Task: estimate the r2SCAN result for Al2AsN in Cm.
Answer: unit-cell edge length a 12.89 Å, b lattice parameter 3.559 Å, c lattice constant 6.117 Å, mass density 3.797 g/cm³, mean NN distance 2.050 Å and β (conventional cell) 117.1 deg

Task: estimate the r2SCAN result for a Cd substitutional on Mg (site 1 of 2) in ordered Mg0.6Zn0.4O in I4/mmm (1 in every 15 substituted).
Answer: calculated largest energy gap near the Fermi level 2.721 eV and calculated occupied-unoccupied gap 2.721 eV

Task: estimate the r2SCAN result for a Bi substitutional on Sn (next to 2 C and 2 Ge) in SnSi2CGe2 in P1 (1 in every 6 substituted).
Answer: DOS near EF (about ±0.4 eV) 0.112 states/eV per atom

Task: estimate the HSE06 result for marcasite RuP2.
Answer: calculated largest energy gap near the Fermi level 1.088 eV and calculated occupied-unoccupied gap 1.088 eV
Measurements on RuP2 (Pnnm) find an optical gap of 0.8 eV (300 K, direct).

Q: What does CHGNet 0.3.0 (machine-learned potential) give for the (001) surface of rock-salt NaCl in Fm-3m (14.0 Å film)?
A: The surface energy γ is 0.1 J/m^2.
When it is measured, the surface energy is 0.3 J/m² ((001) face, extrapolated to 0 K, cleavage or contact angle).

Task: estimate the PBEsol result for ordered AlP0.5As0.5 in P3m1 (remark: doubtful: it includes the strain energy of another functional's geometry).
Answer: formation energy from the elements -0.5 eV atom⁻¹

Task: estimate the PBEsol result for a neutral vacancy on the C sublattice (site 1 of 5) in Al4HfZrC5 in R3m (calculated in a cell of 33 atoms).
Answer: average displacement of first-nearest-neighbor atoms away from the defect site 0.132 Å and max. displacement of host atoms 0.155 Å

Q: What does HSEsol give for the NiAs-type MgTe(10-10) surface (t_film = 14.7 Å)?
A: The valence band maximum below the vacuum level is 6.2 eV.

Task: estimate the PBE+D3(BJ) result for body-centered cubic Li.
Answer: average volume per atom 19 Å3/atom
In the lab, it shows a volume of 21.05 Å³/atom (20 K, diffraction).

Q: What does PBE give for a neutral Al-on-Ti antisite defect in Ti2AlN MAX phase (32-atom cell, μi = μi(pure element)) (remark: doubtful: it includes the strain energy of another functional's geometry)?
A: The formation enthalpy is 2.0 eV.

Task: estimate the PBEsol result for a neutral interstitial B atom in Pd3Ru in P6_3/mmc (calculated in a cell of 24 atoms).
Answer: max. displacement of host atoms 0.135 Å

Q: What does r2SCAN give for Mo3CrN4 in P-6m2 (remark: doubtful)?
A: The DOS near EF (about ±0.2 eV) is 0.510 states/eV per atom.

Q: What does PBE give for the CsTlClI(110) surface in P4mm (t_film = 10.5 Å)?
A: The surface energy γ is 0.1 J/m^2.

Q: What does PBE give for MnCoPd2 in Pmmm?
A: The unit-cell edge length a is 2.771 Å, the b lattice parameter is 3.722 Å, the c lattice constant is 5.465 Å, the mass density is 9.627 g/cm³, the mean NN distance is 2.680 Å and the smallest interatomic separation is 2.668 Å.

Task: estimate the r2SCAN+D3(BJ)-ATM result for O substituting for N (site 1 of 2) in HfZr2N3 in C2/m (16.7% O).
Answer: DOS near EF (about ±0.4 eV) 0.325 states/eV per atom

Task: estimate the PBE result for vacancy-ordered double perovskite Cs2PbCl6 in Fm-3m.
Answer: average volume per atom 35 Å3/atom
Experimentally, it has a volume of 31.57 Å³/atom (diffraction).

Q: What does rev-vdW-DF2 give for YP in Fm-3m?
A: The calculated energy band gap is 0.0 eV.
Measurements on YP (Fm-3m) find a band gap of 1.0 eV.

Task: estimate the PBE result for a sheet of HfSSe.
Answer: conduction band minimum below the vacuum level 5.7 eV

Task: estimate the PET-OMAD-S (machine-learned potential) result for the ordered Sc0.5In0.25Al0.25N(010) surface in C2/m (t_film = 6.4 Å).
Answer: surface energy γ 2.2 J/m^2

Task: estimate the PBE result for the (10-10) surface of dhcp Co in P63/mmc (4.3 Å film).
Answer: surface energy γ 2.2 J/m^2
In experiments on Co (phase not stated), the mean surface energy is 2.282 J/m² (high temperature, printed temperature unit doubtful).

Task: estimate the PBE+D3(BJ) result for a sheet of ZrSeTe in P3m1 (1 layer) (remark: doubtful).
Answer: work function Φ 4.9 eV

Q: What does PBEsol give for the WC-type VN(11-20) surface (t_film = 6.8 Å)?
A: The mean NN distance is 1.966 Å, the slab thickness between the outermost nuclei is 5.209 Å and the smallest interatomic separation is 1.885 Å.

Q: What does SevenNet-l3i5 (machine-learned potential) give for MgZr2O5 in Cmcm?
A: The average volume per atom is 14 Å3/atom.

Task: estimate the PBEsol result for a slab cut parallel to the (110) plane of Au (thickness ~9 Å, Cu replacing the outermost Au atoms).
Answer: mean NN distance 2.567 Å

Task: estimate the LDA result for the (11-20) surface of RhGe in P63mc (3.7 Å film) (remark: doubtful: it includes the strain energy of another functional's geometry).
Answer: surface energy γ 0.5 J/m^2

Q: What does PBEsol give for Al2In2P2AsSb in Pmm2?
A: The Vickers hardness (empirical model) is 4.856 GPa, the speed of sound (longitudinal, polycrystalline) is 4.923 km s⁻¹, the vt (polycrystal) is 2.694 km s⁻¹ and the elastic Debye temperature θD is 304.2 K.

Q: What does WC give for a two-dimensional structure of ordered FeSe0.75S0.25 (remark: doubtful: the cell and its end members may not have kept one structure)?
A: The mixing enthalpy ΔH_mix with respect to FeS and FeSe in the same 2D structure is -4.003 meV per atom.

Task: estimate the PBEsol result for a Bi substitutional on Ge in alpha-quartz GeO2 (Bi doping level: 16.7%).
Answer: cell spin magnetic moment 1 μ_B and largest single-site spin moment (m_max) 0.254 μ_B

Q: What does PET-OMAD-S (machine-learned potential) give for SnSi2 in I-4m2?
A: The formation energy from the elements is 0.1 eV atom⁻¹.

Task: estimate the PET-OMat-S (machine-learned potential) result for a P substitutional on Si (next to 4 Si) in ordered Ge0.25Si0.75 in P-4m2 (1 in every 24 substituted).
Answer: substitution energy 0.1 eV

Task: estimate the PBEsol result for TiMo2 in Fmmm.
Answer: average volume per atom 15 Å3/atom

Task: estimate the AM05 result for the (110) surface of PtF4 in Fdd2 (13.5 Å film) (remark: doubtful: it includes the strain energy of another functional's geometry).
Answer: surface energy γ 0.7 J/m^2